First-principles data

Formula & Symmetry & Case & Functional & Calculated direct gap Eg,dir [eV] & lab value \\
\hline
SnGeO4 & Pmn2_1, no. 31 & under biaxial strain of -2.4% in the (001) plane & HSE06@PBE & 2.695 & - \\
CsInP2S6 & Imm2, no. 44 & - & GW (G0W0@PBE) & 3.025 & - \\
2H-AlP & - & - & DFT (PBE) & 2.464 & AlP (zincblende, F-43m): smallest direct gap = 3.62 eV (298 K) \\
ZrO2 & Pca2_1, no. 29 & +3% strain applied along the [010] axis & HSE06@PBE & 5.944 & unstrained ZrO2 (monoclinic, P21/c): smallest direct gap = 5.3 eV (electron energy loss spectroscopy) \\
GeSi2N4 & Imma, no. 74 & under biaxial strain of -1.6% in the (001) plane & GFN1-xTB (tight binding) & 1.359 & - \\
YAlZrO5 & Amm2, no. 38 & under an applied pressure of 6 GPa & WC & 3.660 & - \\
PbH2GeO4 & I-42d, no. 122 & - & HSE06@PBE & 5.342 & - \\
zinc-blende GeC & F-43m & - & DFT (PBEsol) & 3.333 & - \\
Al2AsSb & P-4m2, no. 115 & uniaxial ε_[110] = +2%, ε⊥ = 0 & hybrid DFT (HSE06) & 1.372 & - \\
PbSnI4 & R-3m, no. 166 & under biaxial strain of +1.5% in the (0001) plane & hybrid DFT (HSE06) & 2.523 & - \\
ZrS2 & P-3m1 & -2.25% biaxial strain in the (0001) plane & GW (G0W0@PBE) & 2.208 & - \\
SiI3 & C2/m, no. 12 & - & HSE06@PBE & 3.675 & - \\